| Crystal | Symmetry | System | Theory | Result | measured |
|---|---|---|---|---|---|
| gamma-gallium selenide | - | Bi_Ga center (site 1 of 2), 1 in 14 | HSE06+D3(BJ) | calculated widest gap near the Fermi level 1.638 eV; calculated gap between filled and empty levels 1.638 eV | undoped GaSe (R3m): band gap 2.0 eV |
| InAlS2 | Ima2 | - | HISS | mean electron mass 0.35 m_e | - |
| BaMgAu2Zn | I-4m2 | (100) face, 8.7 Å film | DFT-PBEsol | work function 3.41 eV | - |
| Ti2Pt2InSb | I-42d | - | DFT-PBEsol | median energy of the optical transitions 2.332 eV | - |